Computed values

Q: What does rev-vdW-DF2 give for GeSbF5 in P1?
A: The volume is 16.0 Å³/atom.

Q: What does PBEsol+SOC give for Mn₂BaF₆ in P3̄1m, no. 162 (collinear up-up-down state)?
A: The net magnetic moment is 0.37 μB/atom.

Task: estimate the PBEsol+DMFT result for CuSr₂O₃ in Immm, no. 71 ((100) biaxial strain, ε = -1.5%).
Answer: largest lasting moment of a d shell in the paramagnet 0.130 μB, largest instantaneous moment of a d shell 0.760 μB and mass enhancement of the quasiparticles 1.589

Task: estimate the hybrid DFT (HSE06) result for VBSe in R-3m (on the lattice of NbBSe).
Answer: theoretical band gap 0.00 eV

Task: estimate the DFT-PBEsol result for 4H-Ge in P6₃/mmc, no. 194 (uniaxial [0001] strain of +3%).
Answer: volume 23.3 Å³/atom
Measurements on unstrained Ge (Fd-3m) find a volume of 22.63 Å³/atom (298 K, diffraction).

Task: estimate the DFT (LDA) result for Ni₂Co₂PtSi₁₀ in R3m, no. 160.
Answer: volume 13.1 Å³/atom

Q: What does PET-OMat-S (machine-learned potential) give for Co₇W in Fm3̄m, no. 225 ((001) biaxial strain, ε = -1%)?
A: The volume is 11.2 Å³/atom.

Task: estimate the DFT (LDA) result for H₂Mn₂O₃ in P3̄m1, no. 164 (remark: not the ground state).
Answer: formation energy -1.29 eV/atom